First-principles data

cubic antiperovskite Ca₃GeO, Cu incorporated on the Ca sublattice, 1 out of 21 by r2SCAN meta-GGA => lattice parameter a 4.680 Å, average of the 2 shortest interatomic distances from the doping site 2.185 Å, ΔV_atom/V_atom -1.577 %
tetragonal BaMoO₄, Sr incorporated on the Ba sublattice, 12.5% Sr substitution by HSE06 hybrid DFT => lattice parameter a 5.599 Å, c-axis length 12.71 Å, average of the 8 shortest interatomic distances from the doping site 2.692 Å, ΔV_atom/V_atom -1.525 %
Cu2Te2O5Cl2 in P-4, S substituting for Cl, 25% S by r2SCAN meta-GGA (remark: not the ground state) => lattice parameter a 7.736 Å, c-axis length 6.211 Å, ⟨dNN⟩ at the dopant site 2.154 Å, ΔV_atom/V_atom -0.760 %
cubic Y2O3 in Ia-3, Na substituting for Y (site 1 of 2), 1 in 16 by r2SCAN meta-GGA => lattice parameter a 10.64 Å, average of the 6 shortest interatomic distances from the doping site 2.458 Å, ΔV_atom/V_atom 0.717 %
Ag₅Al in #8 by r2SCAN meta-GGA => lattice parameter a 10.60 Å, cell length b 2.930 Å, c-axis length 6.786 Å
V₅Al in #12, Nb incorporated on the vanadium sublattice (site 1 of 3), 1 out of 20 by r2SCAN meta-GGA => lattice parameter a 4.352 Å, cell length b 12.41 Å, c-axis length 3.068 Å, average of the 8 shortest interatomic distances from the doping site 2.663 Å, ΔV_atom/V_atom 1.756 %
Co₄InSe₈ in #216, Ge incorporated on the In sublattice, 1 out of 4 by r2SCAN meta-GGA => lattice parameter a 10.20 Å, average of the 4 shortest interatomic distances from the doping site 2.402 Å, ΔV_atom/V_atom -0.963 %
Sc₃CuO in #63 by r2SCAN meta-GGA => lattice parameter a 3.288 Å, cell length b 11.28 Å, c-axis length 8.657 Å, volumetric mass density 4.435 g cm⁻³, nearest-neighbor distance averaged over all atoms 2.344 Å, minimum distance between any two atoms 2.254 Å
In₄HgSeTe₂ in #10 by r2SCAN meta-GGA => lattice parameter a 7.246 Å, cell length b 4.354 Å, c-axis length 7.619 Å
Y₇RuI₁₂ in #148 by r2SCAN meta-GGA => lattice parameter a 15.60 Å, c-axis length 10.91 Å
Ga₈P₃As₅ in #3 by r2SCAN meta-GGA => lattice parameter a 7.899 Å, cell length b 5.583 Å, c-axis length 8.826 Å
TiCu₃ in #225 by r2SCAN meta-GGA => lattice parameter a 5.873 Å, volumetric mass density 7.822 g cm⁻³, nearest-neighbor distance averaged over all atoms 2.543 Å, average distance between Cu and its 8 nearest neighbours 2.543 Å
2H-BaNiO₃ in #194 by r2SCAN meta-GGA => lattice parameter a 5.648 Å, c-axis length 4.784 Å; vs observed: a = 5.625, c = 4.82 Å (powder X-ray diffraction)
SrMgZn₂Ge₂ in #164 by DFT (PBEsol) => lattice parameter a 4.285 Å, c-axis length 7.611 Å
L21 FeCo₂Ga, Be incorporated on the Fe sublattice, 1 out of 8 by DFT (PBEsol) => lattice parameter a 5.611 Å, average of the 8 shortest interatomic distances from the doping site 2.413 Å, ΔV_atom/V_atom -1.346 %
Sn₂S₃Te, P incorporated on the S sublattice (site 2 of 3) in a sheet, 1 out of 18 by r2SCAN meta-GGA => lattice parameter a 3.688 Å, cell length b 6.630 Å, geometric thickness (center to center of the outermost atoms) 3.748 Å, average of the 3 shortest interatomic distances from the doping site 2.558 Å, areal strain based on area per atom -1.399 %
V₅Pt₄Pd in #123, Au incorporated on the Pt sublattice (site 2 of 2), 25% Au substitution by r2SCAN meta-GGA => lattice parameter a 2.691 Å, c-axis length 19.67 Å, average of the 12 shortest interatomic distances from the doping site 2.778 Å, ΔV_atom/V_atom 1.634 %
TiCrIr₆ in #123, Ru incorporated on the Ir sublattice (site 2 of 2), 1 out of 24 by DFT (PBEsol) => lattice parameter a 5.381 Å, c-axis length 3.795 Å, average of the 12 shortest interatomic distances from the doping site 2.676 Å, ΔV_atom/V_atom -0.168 %
Ba₃Zr₂O₆ in #139 by r2SCAN meta-GGA => lattice parameter a 4.204 Å, c-axis length 21.77 Å
CrPt₉Ga₂ in #123, Ge incorporated on the Ga sublattice, 1 out of 8 by r2SCAN meta-GGA => lattice parameter a 3.916 Å, c-axis length 11.68 Å, average of the 12 shortest interatomic distances from the doping site 2.775 Å, ΔV_atom/V_atom 0.247 %
Ti₅Ta₃N₄ in #99, W incorporated on the Ti sublattice (site 1 of 5), 1 out of 20 by r2SCAN meta-GGA => lattice parameter a 3.071 Å, c-axis length 15.95 Å, ⟨dNN⟩ at the dopant site 2.243 Å, ΔV_atom/V_atom -0.396 %
Ba₂AuCu in #160 by r2SCAN meta-GGA => lattice parameter a 4.617 Å, c-axis length 24.92 Å, volumetric mass density 5.796 g cm⁻³, nearest-neighbor distance averaged over all atoms 3.016 Å, minimum distance between any two atoms 2.665 Å
In5N2As3 in Imm2, P substituting for As (site 1 of 2), 1 in 9 by r2SCAN meta-GGA => lattice parameter a 3.966 Å, cell length b 20.38 Å, c-axis length 5.506 Å, average of the 4 shortest interatomic distances from the doping site 2.539 Å, ΔV_atom/V_atom -0.650 %
Hg₂Zn₃S₅ in #8 by DFT (PBEsol) => lattice parameter a 6.777 Å, cell length b 3.919 Å, c-axis length 16.41 Å, volumetric mass density 5.827 g cm⁻³, nearest-neighbor distance averaged over all atoms 2.361 Å, average distance between Hg and its 4 nearest neighbours 2.509 Å
Ti₅Co₃ in #123, W incorporated on the Ti sublattice (site 1 of 3), 1 out of 20 by DFT (PBEsol) => lattice parameter a 2.964 Å, c-axis length 12.32 Å, average of the 8 shortest interatomic distances from the doping site 2.526 Å, ΔV_atom/V_atom 0.337 %
MgTi₂Sn in #123, In incorporated on the Mg sublattice, 1 out of 8 by r2SCAN meta-GGA => lattice parameter a 4.169 Å, c-axis length 4.303 Å, average of the 12 shortest interatomic distances from the doping site 2.985 Å, ΔV_atom/V_atom 0.265 %
Ti₂Co₃Si in #194, Mn incorporated on the Ti sublattice, 1 out of 12 by r2SCAN meta-GGA => lattice parameter a 4.782 Å, c-axis length 7.300 Å, average of the 16 shortest interatomic distances from the doping site 2.757 Å, ΔV_atom/V_atom -0.021 %
NbTeBr₃ in #13, Se incorporated on the Te sublattice, 1 out of 8 by r²SCAN+D3(BJ) => lattice parameter a 6.665 Å, cell length b 7.154 Å, c-axis length 12.61 Å, average of the 3 shortest interatomic distances from the doping site 2.592 Å, ΔV_atom/V_atom -0.598 %
NbW₃Mo₂ in #123 by r2SCAN meta-GGA => lattice parameter a 3.180 Å, c-axis length 9.561 Å
Cd₃Zn₂Se₄Te in #44 by r2SCAN meta-GGA => lattice parameter a 4.243 Å, cell length b 21.56 Å, c-axis length 5.965 Å
HfTa₂WC₄ in #160, Zr incorporated on the Ta sublattice (site 3 of 4), 6.25% Zr substitution by r2SCAN meta-GGA => lattice parameter a 3.169 Å, c-axis length 62.13 Å, average of the 6 shortest interatomic distances from the doping site 2.285 Å, ΔV_atom/V_atom 0.628 %
La₂Pd₆P, slab model of the (0001) surface, thickness ≈ 11 Å, indices referred to the ordered cell by DFT (PBEsol) => lattice parameter a 5.740 Å, nearest-neighbor distance averaged over all atoms 2.489 Å, geometric thickness (center to center of the outermost atoms) 8.787 Å